Simulation summary

compound  space group  case  experiment  method  remark  result
As2 Co1 Ni1  Pnnm, #58  (001) surface plane, slab thickness = 5.4 Å  -  PBE  -  E_surf 1.16 J/m^2
Mo1 Ti1  Cmmm, #65  (100) surface plane, slab thickness = 7.9 Å  -  optB86b-vdW  -  work function Φ 3.85 eV
wurtzite copper(I) chloride  P63mc, #186  (10-10) surface plane, slab thickness = 9.9 Å  bulk CuCl (F-43m): band gap = 3.4 eV  PBE  doubtful: the cells may differ in a second way, such as a distortion that only some of them made, so their differences needn't come from the stated change  calculated minimum vertical band gap 1.245 eV
Ga2 In1 N3  Cmc21, #36  (110) surface plane, slab thickness = 9.9 Å  -  PBEsol  -  VBM depth below vacuum 5.51 eV